1. Ca$_2$ZnN$_2$ [No. 139]: DFT (PBEsol) volume 15.6 Å³ per atom [experiment: volume 16.26 Å³/atom (diffraction)]
2. B1 sodium fluoride, under uniaxial strain of -1% in the [110] direction: DFT (PBE) volume 12.9 Å³ per atom [experiment: unstrained NaF (Fm-3m): volume 12.44 Å³/atom (303 K, diffraction)]
3. TiTaW$_2$ [No. 99]: EAM (force field) (remark: without LO-TO splitting) highest zone-center phonon frequency 260 cm⁻¹
4. MgZn$_2$SSe$_2$ [No. 119]: PBE+D4 volume 22.9 Å³ per atom